yttrium oxyselenide (P$\bar{3}$m1), temperature: 300, mass of: Se, mass: 32.1 / Boltzmann equation in the hybrid HSE06, with Se's mass set to 32.1 / ⟨κ$_l$⟩ (300 K, BTE, HSE06, one element assigned a different mass): 13.46 W/m·K / κ$_L$ along the highest-κ$_L$ direction with one element's mass modified (BTE, HSE06, 300 K): 14.76 W/m·K / HSE06 Boltzmann-transport lattice thermal conductivity κ$_l$ along the poorest-conducting direction at room temperature after mass substitution on one element: 10.85 W/m·K / lattice thermal conductivity anisotropy ratio κ$_{max}$/κ$_{min}$ at room temperature (BTE, HSE06, one element's mass changed): 1.36 / HSE06-BTE mean phonon thermal conductivity κ$_{ph}$ at room temperature with no isotope disorder and the mass of one element substituted: 13.57 W/m·K / mean frequency-normalised phonon broadening at room temperature from HSE06 Boltzmann transport with one element's atomic mass artificially changed: 1.26 %
LiGaS2 (Pna21) / DFT-HSE06 / atomic volume: 20.1 Å^3/atom [expt.: volume 19.90 Å³/atom (diffraction)]